Calculated properties

Formula & Symmetry & Case & Functional & Remark & Result & experimental value \\
\hline
BiKMg & P4/nmm & - & LDA & without LO-TO splitting & ω_max(Γ) 260 cm^-1 & - \\
O2Ti & P6_222 & under biaxial strain of +1% in the (10-10) plane & GFN1-xTB (tight binding) & - & reciprocal of the direction-averaged inverse hole effective mass 2.662 m_e; strain-induced change in total energy 0.869 meV atom⁻¹; mean biaxial stress (tension positive) 0.815 GPa & unstrained O2Ti (anatase, I41/amd): hole mass 0.8 m_e \\
AlB3N3P & Pmm2 & - & PBE+D3(BJ) & - & cell volume per atom 13.6 Å³/atom & - \\
O3Sc2 & R3m & uniaxial [11-20] strain of +2.4% & PBE & - & cell volume per atom 12.6 Å³/atom & unstrained O3Sc2 (Ia-3): volume 11.96 Å³/atom (diffraction) \\